Simulation summary

Ba4PCl5 in Immm | DD-PBE0 | theoretical smallest direct gap: 3.375 eV
ScTiNi4 in F-43m | PET-OMat-S (machine-learned potential) | shear modulus (Hill average): 68.16 GPa | Young's modulus (Hill average): 179.1 GPa | elastic constant C11: 231.3 GPa | elastic constant C12: 124.5 GPa | elastic constant C44: 80.24 GPa | Poisson's ratio (Hill average): 0.314
NbCo2Zn in Fm-3m, +2.4% biaxial strain in the (001) plane, other dimensions held | PET-OMat-S (machine-learned potential) (remark: without LO-TO splitting) | highest zone-center phonon frequency: 200 cm-1
Sc2AuIn in P4/mmm | r²SCAN | lattice constant a: 3.370 Å | lattice constant c: 7.365 Å | density: 7.975 g/cm³ | mean distance to the nearest neighbour: 2.969 Å | shortest distance from Sc to its first shell of neighbours: 2.925 Å | longest distance from Sc to its first shell of neighbours: 3.392 Å
cubic perovskite RbVF3 | HSE | formation energy: -3.14 eV/atom
CaScCu2Si2 in P-3m1, fixed CaScCu2Ge2 cell | r2SCAN+SOC | density of states within about 0.2 eV of the Fermi level: 0.377 states/eV per atom
GaAlB2N4 in Amm2, -1.5% (001) biaxial strain | LDA | theoretical band gap: 2.93 eV
WRh4 in I4/m | GGA-PBEsol | bulk modulus: 308 GPa
Li2BaMg2Ga2 in R-3m | SOGGA | theoretical band gap: 0.00 eV
ordered Ga0.2Al0.8P in I-4m2 | TPSS | hole mass (harmonic mean over directions): 0.338 m_e
Ti3HfC2N2 in Cmmm | r²SCAN | formation energy: -1.50 eV/atom
CdHg2STe2 in P3m1 | r²SCAN | formation energy: -0.34 eV/atom
CsVN2 in Fd-3m | HSE | volume: 17.7 Å³/atom
MnZn3Te4 in P-42m | LDA | mean electron effective mass: 0.20 m_e
HfZr3SSe7 in P3m1 | TM (remark: doubtful: it includes the strain energy of another functional's geometry) | formation energy: -1.43 eV/atom
TiBC in P63/mmc | LDA | formation energy: -0.63 eV/atom
BaSF in C2/m | SOGGA | formation energy: -2.68 eV/atom
InBi in P4/nmm, +2.4% (001) biaxial strain | rev-vdW-DF2 (remark: doubtful) | density of states within about 0.2 eV of the Fermi level: 0.370 states/eV per atom | energy relative to the unstrained cell: 6.280 meV/atom
KSeBiS in Cm | MACE-MPA-0 (machine-learned potential) (remark: doubtful: the cell is unstable against strain in DFT) | bulk modulus: 11 GPa
GaAlTeSSe in P1 | LDA | volume: 24.8 Å³/atom
CsKBrI in R3m | r²SCAN (remark: without LO-TO splitting) | highest zone-center phonon frequency: 112 cm-1
Sc2SbTe in R-3m | AM05 | volume: 24.6 Å³/atom
Ta2WMoAs4 in Amm2 | HSE (remark: doubtful: it includes the strain energy of another functional's geometry) | formation energy: -0.41 eV/atom
Nb4Ni4SiGe3 in I4mm | r2SCAN+SOC | density of states within about 0.4 eV of the Fermi level: 0.693 states/eV per atom
MgB2SiO6 in R-3 | GGA-PBEsol | elastic constant C33: 239.6 GPa | elastic constant C44: 70.31 GPa | Poisson's ratio (Hill average): 0.233 | longitudinal speed of sound in a polycrystal: 9.602 km/s | transverse speed of sound in a polycrystal: 5.665 km/s | elastic Debye temperature: 925.8 K
MoRh6Ga in P4/mmm | GGA-PBEsol | volume: 13.7 Å³/atom
Ca2CuSi in Fm-3m | TM | density of states within about 0.2 eV of the Fermi level: 0.439 states/eV per atom | mean Fermi velocity: 5.160 10⁵ m/s
Ga2Te5 in I4/m, +1.2% (001) biaxial strain | MS2 | theoretical band gap: 1.25 eV; vs experiment: Ga2Te5 (I4/m): smallest direct gap 1.36 eV (film, optical absorption corrected for scattering)
HgCd3S2Se2 in Pmm2 | r²SCAN | hole mass (harmonic mean over directions): 0.242 m_e
Mn3Co4Ge in I4/mmm | GGA-PBEsol | lowest optical phonon at the zone centre (negative if imaginary): 172.4 cm⁻¹
Nb2CrMn in Fm-3m, -1% uniaxial strain along [001] | HSE | volume: 14.2 Å³/atom
La6AsP2Sb3 in C2/m | HSE | density of states within about 0.4 eV of the Fermi level: 0.100 states/eV per atom | energy of mixing from La2AsSb and La2PSb in the R-3m structure: 1.097 meV/atom